Simulation summary

At the r2SCAN level, ZrO2 [Pnma] shows a calculated least direct gap of 4.35 eV. When ZrO2 (monoclinic, P21/c) is measured, the smallest direct gap is 5.3 eV (electron energy loss spectroscopy).

At the HSE06 level, NiGaCrO4 [P4122] shows a calculated least direct gap of 4.54 eV.

At the HSE06 level, InAlS3 [P6_1] shows a calculated least direct gap of 3.53 eV and a calculated band gap with spin-orbit coupling of 3.43 eV.

At the GW (G₀W₀@r2SCAN) level, ScWO4 [Cmmm] shows a calculated least direct gap of 2.11 eV, a quasiparticle weight at valence top of 0.76 and a quasiparticle weight at conduction bottom of 0.77.

At the r2SCAN+U level, KNpF5 [C2/c] shows a calculated least direct gap of 2.80 eV and a calculated band gap with spin-orbit coupling of 2.65 eV.

According to r2SCAN+rVV10, KTlSnBr6 [P-31c] has a calculated least direct gap of 2.05 eV and a calculated band gap with spin-orbit coupling of 1.78 eV.

According to r2SCAN, NaAgGa2O4 [I-4] has a calculated least direct gap of 1.68 eV.

At the r2SCAN+rVV10 level, CsRb3O2 [Pn-3m] shows a calculated least direct gap of 1.71 eV.

At the HSE06 level, CsPmGeBr6 [P312] (remark: 4f levels left out) shows a calculated least direct gap of 4.28 eV.

According to HSE06, La2Te2S [Ibam] has a calculated least direct gap of 1.20 eV, a calculated band gap with spin-orbit coupling of 0.61 eV and a calculated least direct gap with spin-orbit coupling of 1.07 eV.

According to HSE06, ZrSe2 [P6_3/mmc] has a calculated least direct gap of 1.41 eV and a calculated band gap with spin-orbit coupling of 0.47 eV. As measured, ZrSe2 (P-3m1) has a smallest direct gap of 1.61 eV and a band gap of 1.18 eV.

According to r2SCAN, Ca3ZnO4 [Pmn2_1] has a calculated least direct gap of 3.16 eV.

At the HSE06 level, C13H14AgClN2O4S2 [P-1] shows a calculated least direct gap of 3.64 eV and a calculated band gap with spin-orbit coupling of 3.59 eV.

At the r2SCAN level, CsRb3Os2O8 [P-3m1] shows a calculated least direct gap of 1.36 eV and a calculated band gap with spin-orbit coupling of 1.19 eV.

At the r2SCAN+U level, Rb4CuSi2O7 [P-1] shows a calculated least direct gap of 2.21 eV.

At the HSE06 level, C40H32N2O2 [C2] shows a calculated least direct gap of 2.89 eV and a calculated band gap with spin-orbit coupling of 2.84 eV.

At the HSE06 level, Ag2PaF8 [Fmm2] shows a calculated least direct gap of 0.35 eV.

At the r2SCAN+rVV10 level, Mg2ICl3 [P-3m1] shows a calculated least direct gap of 5.34 eV and a calculated band gap with spin-orbit coupling of 5.04 eV.

At the HSE06 level, SrHfF6 [P2_1/c] shows a calculated least direct gap of 9.50 eV, a calculated band gap with spin-orbit coupling of 9.48 eV and a calculated least direct gap with spin-orbit coupling of 9.50 eV.

At the HSE06 level, NaNbOBr4 [C2] shows a calculated least direct gap of 2.63 eV and a calculated band gap with spin-orbit coupling of 2.54 eV.

At the HSE06 level, Ba2SnS5 [P21/c] shows a calculated least direct gap of 3.05 eV, a calculated band gap with spin-orbit coupling of 2.99 eV and a calculated least direct gap with spin-orbit coupling of 3.04 eV. When Ba2SnS5 (orthorhombic) is measured, the band gap is 2.38 eV.

According to HSE06, K3PrDy2Te6 [C2/m] (remark: 4f levels left out) has a calculated least direct gap of 2.53 eV, a calculated band gap with spin-orbit coupling of 1.59 eV and a calculated least direct gap with spin-orbit coupling of 2.40 eV.

According to HSE06, FrRb2Au3 [P4/mmm] has a calculated least direct gap of 1.80 eV, a calculated band gap with spin-orbit coupling of 0.53 eV and a calculated least direct gap with spin-orbit coupling of 1.42 eV.

According to HSE06, Sc2CBr2 [R-3m] has a calculated least direct gap of 2.01 eV and a calculated band gap with spin-orbit coupling of 1.43 eV.